Calculated properties

DFT-HSE06 gives monoclinic BiRuO4 [P21/c] a computed electronic band gap of 1.35 eV.

an estimate of Ce³⁺'s light (r²SCAN+U ΔSCF and a learned potential's force constants, scaled to measurement) predicts that perovskite LaLuO3 (site: Lu) has an estimated Ce³⁺ 5d→4f emission energy of 2.12 eV.

DFT-HSE06 predicts that rhombohedral CuTaO3 [R-3c] has a total magnetic moment per atom of 0.00 μB per atom.

DFT-r2SCAN gives a (121)-oriented orthorhombic CsAsTeO6 surface [Imma] (remark: may be polar) a surface energy of 0.93 J/m².

DFT-r2SCAN predicts that ZnPdP2O7 [Imma] has a computed electronic band gap of 0.46 eV.

DFT-r2SCAN gives triple perovskite Ba3CoNb2O9 an elongation of the equilibrium crystal habit of 1, an ECS flatness of 1.11, a percentage of total facet area from the dominant form in the equilibrium morphology of 39 %, an average surface energy of the equilibrium crystal shape of 0.99 J/m², a nanoparticle formation energy (size 5 nm) of -2.851 eV per atom and a sphericity of the equilibrium crystal shape of 0.96.

DD-r²SCANH with spin-orbit coupling gives rhombohedral Sr3Sb2O8 [R-3m] a bandgap difference (lowest direct − fundamental, DD-r2SCANH) of 0.00 eV.

DFT-r2SCAN gives a (110)-oriented tetragonal Sc2NiIr5B2 surface [P4/mbm] (spin polarisation off) a work function φ of 4.50 eV.

DFT-r2SCAN predicts that the point defect P_i in cubic Ti4C3N [Pm-3m] has a volume occupied by a single inserted P atom of 16.9 Å3 and a difference in total cell magnetic moment (with minus without one interstitial P atom) of 0.00 μB.

DFT-r2SCAN predicts that a (10-10)-oriented trigonal Zr6O2N surface [P-31m] has a surface energy of 1.80 J/m².

DFT-r2SCAN gives cubic LiMgSb [F-43m] a volume per atom of 21.2 Å^3/atom.

the study of a defect (r²SCAN, against HSE06's band edges) gives interstitial Br in alpha-SrSiO3 [C2/c] a defect formation energy (DFE) with E_F at the center of the band gap, under defect-favoring growth conditions of 2.01 eV and a formation energy of the interstitial with the Fermi level at midgap, referenced to the pure element of 0.93 eV.

r²SCAN+rVV10 gives tetragonal Hg7Cd24TaTe32 [P-42m] (remark: the magnetic order is undecided) a total magnetic moment per atom of 0.03 μB per atom.

a hydrogen-like model (on r²SCAN+rVV10's band mass) gives the point defect Rb_Ca in tetragonal Ca4Bi2O [I4/mmm] (remark: a hydrogen-like estimate) an acceptor energy level E_A measured from the top of the valence band of 0.01 eV and a distance of the deepest charge transition level from the closer band edge of 0.01 eV.

DFT-r2SCAN predicts that hexagonal AcMg3Zn2 [P6/mmm] has a formation enthalpy of -0.20 eV per atom.

DFT-r2SCAN gives Fe3Al2Ge [P63/mmc] a formation enthalpy of -0.14 eV per atom.

DFT-r2SCAN predicts that YPt2Zn9 [I41/amd] has a ρ_calc of 9.47 g/cm3, an E_hull (compound itself excluded from the hull) of 21 meV atom⁻¹, an E_coh of 2.83 eV per atom and an electronic DOS g(E_F) of 0.43 per eV per atom.

the study of a defect (r²SCAN, against HSE06's band edges) gives the point defect Mn_i in rhombohedral MgB9N [R-3m] a defect formation energy (DFE) with E_F at the center of the band gap, under defect-favoring growth conditions of 4.47 eV and a formation energy of the interstitial with the Fermi level at midgap, referenced to the pure element of 3.77 eV.

DFT-r2SCAN predicts that Ba3IrO5 [Immm] has a formation enthalpy of -2.27 eV per atom.

DFT-r2SCAN predicts that orthorhombic Co5Ga3 [Cmmm] has a shear modulus G of 90 GPa and a Young's modulus of 234 GPa.

DFT-r2SCAN predicts that ZnAlAsSe [Pmm2] has a formation enthalpy of -0.70 eV per atom.

DFT-r2SCAN predicts that hexagonal Ta2MnFe3 [P63/mmc] has a volume per atom of 13.5 Å^3/atom.

DFT-r2SCAN predicts that NbO [Fm-3m] has a ρ_calc of 7.98 g/cm3, an E_coh of 6.05 eV per atom and an electronic DOS g(E_F) of 0.444 per eV per atom. Experimentally, NbO (Pm-3m) has a density of 7.3 g/cm³ (X-ray) and a cohesive energy of 7.3 eV per atom (heat of atomization of crystalline solid).

DFT-r2SCAN predicts that monoclinic Sr3Bi2Se6 [C2/m] has a volume per atom of 30.5 Å^3/atom.

the study of adsorption in HSE06 (starting from r²SCAN's structures) predicts that a (010)-oriented orthorhombic TiW surface [Cmmm] has an energy of adsorption of CO from the Heyd–Scuseria–Ernzerhof (HSE06) functional of -2.853 eV.

DFT-r2SCAN gives Mg2NiIr5B2 [P4/mbm] (remark: the magnetic order is undecided) a total magnetic moment per atom of 0.00 μB per atom.

DFT-r2SCAN gives parkerite-type Pd3Bi2Se2 a computed electronic band gap of 0.00 eV. Measurements on it find a band gap of 0 eV (a metal, no gap).

DFT-r2SCAN predicts that Sm2Pt3Ge5 [Ibam] has a volume per atom of 18.9 Å^3/atom.

DFT-r2SCAN predicts that a (100)-oriented olivine-type Cd2GeO4 surface [Pnma] has a surface energy of 0.82 J/m².

DFT-HSE06 predicts that SrSi2O5 [Cmce] has a computed electronic band gap of 6.23 eV.

DFT-r2SCAN predicts that rhombohedral ordered Ga0.5Al0.5Sb [R3m] has an ε_∞ (r2SCAN) of 12.51.

DFT-r2SCAN predicts that the point defect V_Te⁰ in tetragonal CuCd2GaTe4 [I-42m] has a total magnetic moment change ΔM upon vacancy formation of 0.00 μB.